LDA gives In3VNi2Se6 [P-62m, hexagonal] a DOS within ~0.4 eV of E_F of 0.701 states/eV per atom.
OFR2 predicts that Ti3AlN [Pm-3m] has a mean atomic volume of 13.8 Å^3/atom.
HSE06 gives ScIrCoAl [I-4m2, tetragonal] a mean atomic volume of 14.0 Å^3/atom.
vdW-DF-cx gives PtNi2Co3 [P4/mmm] a net spin moment of 1.12 μB per atom.
HISS predicts that alpha′-Ag3In [Pm-3m, cubic] ([001], [110] shear strain component = +1.12%) has a lowest Γ-point phonon frequency excluding acoustic modes (imaginary reported as negative) of 94.55 cm⁻¹.
Tersoff (force field) predicts that wurtzite gallium nitride (+1.2% uniaxial deformation along [11-20]) has a mean atomic volume of 11.4 Å^3/atom. As measured, unstrained GaN (P63mc) has a volume of 11.52 Å³/atom (diffraction).
HISS+SOC predicts that BaCu2Al [C2/m] has a theoretical band gap of 0.00 eV.
PBEsol gives epsilon-cobalt monosilicide (+3% uniaxial deformation along [111]) a total energy per atom referenced to zero strain of 9.121 meV/atom and a uniaxial stress (tension positive) of 9.029 GPa.
PBEsol predicts that Ca3Ag2 [Immm, orthorhombic] has a formation energy per atom of -0.23 eV atom⁻¹.
MACE-MPA-0 (machine-learned potential) predicts that CaMgSi2Al [I-4m2, tetragonal] has a lowest Γ-point phonon frequency excluding acoustic modes (imaginary reported as negative) of 134.0 cm⁻¹.
optPBE-vdW predicts that ZrNbMo [P3m1, trigonal] has a formation energy per atom of 0.01 eV atom⁻¹.
r²SCAN gives Y2CuO2 [I4/mmm, tetragonal] a mass density of 5.144 g/cc, a mean NN distance of 2.439 Å, a unit-cell parameter a of 3.868 Å, a c lattice constant of 11.80 Å and a ⟨d⟩ from the Cu site to its 22 NNs of 3.555 Å.
PBEsol predicts that BaPdGe2 [R-3m, rhombohedral] has an elastic Debye temperature θ_D of 223.7 K.
r²SCAN gives SrIn2PbCl6 [R3, rhombohedral] (fixed CaIn2PbCl6 cell) a lowest Γ-point phonon frequency excluding acoustic modes (imaginary reported as negative) of 39.52 cm⁻¹, a mean high-frequency relative permittivity of 3.591, a zero-frequency electronic refractive index (directional average) of 1.895 and a double refraction (n_e − n_o) of -0.035.
PBEsol predicts that enargite-type copper thiophosphate (biaxially strained by -0.8% in the (001) plane) has a lowest Γ-point phonon frequency excluding acoustic modes (imaginary reported as negative) of 65.39 cm⁻¹.
HSE12s gives ordered PtIn0.5Ga0.5 [P4/mmm, tetragonal] (remark: doubtful) an average electron speed at the Fermi level of 9.083 10⁵ m/s.
PET-OMat-S (machine-learned potential) gives Mo2NiAl3 [R-3m, rhombohedral] a modulus of rigidity (Hill average) of 109.5 GPa, an E_Hill of 266.7 GPa, an elastic modulus C11 of 279.6 GPa, an elastic modulus C12 of 55.07 GPa, an elastic modulus C13 of 101.3 GPa and an elastic modulus C33 of 377.6 GPa.
optB86b-vdW gives ruthenium [R-3m, rhombohedral] a DOS within ~0.2 eV of E_F of 0.890 states/eV per atom and an average electron speed at the Fermi level of 5.360 10⁵ m/s.
r²SCAN gives ZrV2N3 [P4/mmm, tetragonal] a mass density of 6.297 g/cc, a mean NN distance of 2.090 Å, a unit-cell parameter a of 3.104 Å, a c lattice constant of 12.87 Å and a ⟨d⟩ from the V site to its 6 NNs of 2.167 Å.
r²SCAN gives LiAgTe [P-6m2, hexagonal] a mass density of 5.162 g/cc, a mean NN distance of 2.920 Å, a unit-cell parameter a of 4.642 Å, a c lattice constant of 4.178 Å and a ⟨d⟩ from the Li site to its 12 NNs of 3.398 Å.
PET-OMAD-S (machine-learned potential) gives Mg2TiGeSe6 [R3, rhombohedral] an elastic modulus C44 of 19.60 GPa, a ν_H of 0.345, a v_L (polycrystal) of 4.292 km/s, a shear sound speed (polycrystalline) of 2.089 km/s and an elastic Debye temperature θ_D of 249.2 K.
PBEsol gives RbKZn2P2 [P-3m1] an electron effective mass of 0.14 m₀.
LDA predicts that ZrSnO4 [I41md, tetragonal] has a theoretical smallest valence-to-conduction band gap at the same k-point of 2.378 eV.
PBEsol predicts that rubidium hydrosulfide [P21/m, monoclinic] (biaxially strained by +1.5% in the (010) plane) (remark: without LO-TO splitting) has a highest Γ-point phonon frequency of 2562 cm⁻¹.
optB88-vdW predicts that Co3Si [Fm-3m, cubic] has a DOS within ~0.2 eV of E_F of 1.096 states/eV per atom, an average electron speed at the Fermi level of 2.180 10⁵ m/s, a DOS spin polarization near E_F of -58.67 % and a largest local magnetic moment (spin contribution) of 1.356 Bohr magnetons.
PBEsol predicts that ZnInGa3 [Cm, monoclinic] has a formation energy per atom of 0.02 eV atom⁻¹.
HSE06 predicts that Zn2SnGeP4 [I-4, tetragonal] has a theoretical smallest valence-to-conduction band gap at the same k-point of 1.994 eV.
GAM gives CuAgZnSnS4 [I-4] a formation energy per atom of -0.34 eV atom⁻¹.
PBEsol gives thallium hexafluorophosphate [R-3, rhombohedral] (remark: doubtful: two programs disagree under PBEsol) a ν_H of 0.315.
HSE06 gives W2TiSiC4 [P3m1] a mean atomic volume of 12.1 Å^3/atom.
r2SCAN+D3(BJ)-ATM gives Cs2MoF5 [P4/mmm, tetragonal] (remark: not the ground state) a formation energy per atom of -2.88 eV atom⁻¹.
HISS predicts that VPd7 [I4/mmm, tetragonal] (uniaxial strain ∥ [110]: +2%, transverse dimensions constant) has a theoretical band gap of 0.00 eV.